MgAgN(010) (Pnma), d_slab = 7.1 Å; PBEsol; calculated band gap: 0.00 eV
Na2Se, (110) film, about 10 Å thick; r2SCAN; calculated band gap: 2.55 eV
HfTiO4 (I-4m2); LDA; calculated band gap: 2.25 eV [experiment: HfTiO4 (orthorhombic, Pbcn): optical gap 3.42 eV (nanostructure, nanocrystalline sputtered film, allowed indirect transition, optical transmission)]
beta-Si₃N₄(0001), d_slab = 7.3 Å; HSEsol; calculated band gap: 3.18 eV [experiment: bulk Si3N4 (amorphous): band gap 5.0 eV (approximate value)]
CsBSe₃(001) (P2₁/c), d_slab = 5.9 Å; PBE0@PBE; calculated band gap: 3.36 eV
TaN(11-20) (P-6m2), d_slab = 7.3 Å; LDA (VWN); calculated band gap: 0.00 eV [experiment: bulk TaN (ε, hexagonal, P-62m): band gap 0 eV (a metal, no gap)]
Hg₂ZnTe₃(010) (Imm2), d_slab = 20.0 Å; HSE06; calculated band gap: 1.08 eV
HfZrS4 (C2/m), sheet, 3 layers; PBE0@PBE; calculated band gap: 2.60 eV
SnO (Pmn21); HSE06@PBE; calculated band gap: 2.00 eV [experiment: SnO (P4/nmm): band gap 0.7 eV]
Mg₅HgSTeSe₄ (Cm); HSE06@PBE; calculated band gap: 2.24 eV
4H-SnS₂, two-dimensional crystal, 2-layer stack; HSE06@PBE; calculated band gap: 2.23 eV [experiment: bulk SnS2 (4-layer polytype, P63mc): band gap 2.22 eV (optical absorption)]
Ge; HSE06; calculated band gap: 0.28 eV